We ran DFT (r2SCAN) on cubic NaBaZnSb in No. 216 (cell parameters taken from NaBaHgSb) and found that its compression modulus is 23 GPa.
Experiment gives CuCNS (rhombohedral beta-CuCNS, R3m) a smallest direct gap of 3.84 eV (film, UV-vis absorption). We ran DD-r2SCANH on CuCNS in P63mc (-1.5% uniaxial strain along [11-20]) and found that its calculated minimum direct band gap is 4.197 eV.
We ran DFT-PBEsol on Cs2ScI5 in P4/mmm (remark: doubtful) and found that its directionally averaged hole effective mass (harmonic mean) is 0.787 mₑ.
We ran SevenNet-l3i5 (machine-learned potential) on orthorhombic Pt<sub>5</sub>NiGe<sub>3</sub> in No. 38 (under 12 GPa) and found that its V/N is 14.4 A^3/atom.
We ran DFT-PBEsol on Ca2LaYMg4Si4 in C2/m and found that its E<sub>f</sub> is -0.43 eV per atom.
We ran DFT-PBEsol on K3Rb3H4Br2 in C2 (remark: without LO-TO splitting) and found that its highest phonon wavenumber at q = 0 (without LO–TO splitting) is 619 cm-1.
We ran r2SCAN+D3(BJ) on triclinic C<sub>6</sub>H<sub>12</sub>N<sub>2</sub>S<sub>4</sub> in No. 2 (under 2 GPa) and found that its lowest zone-centre optic mode frequency (negative when imaginary) is 84.08 cm-1.
When cubic In<sub>4</sub>Sn<sub>4</sub>SbAs<sub>3</sub> in No. 215 is calculated with PET-OMAD-S (machine-learned potential), the lowest zone-centre optic mode frequency (negative when imaginary) is -66.64 cm-1.
We ran MACE-MPA-0 (machine-learned potential) on monoclinic WNi<sub>3</sub> in No. 11 and found that its compression modulus is 242 GPa.
We ran optPBE-vdW on monoclinic Cd<sub>4</sub>ZnSe<sub>3</sub>STe in No. 5 (C2-ordered, unlike-pair fraction 50%) (remark: doubtful: it includes the strain energy of another functional's geometry) and found that its E<sub>f</sub> is -0.59 eV per atom.
When cubic V<sub>6</sub>GeSi in No. 200 (under 6 GPa) is calculated with optB88-vdW, the density of states N(E) averaged over approximately E<sub>F</sub> ± 0.2 eV is 1.496 states/eV per atom.
We ran DFT-PBEsol on AlBN2 in P-4m2 (remark: without LO-TO splitting) and found that its highest phonon wavenumber at q = 0 (without LO–TO splitting) is 1063 cm-1.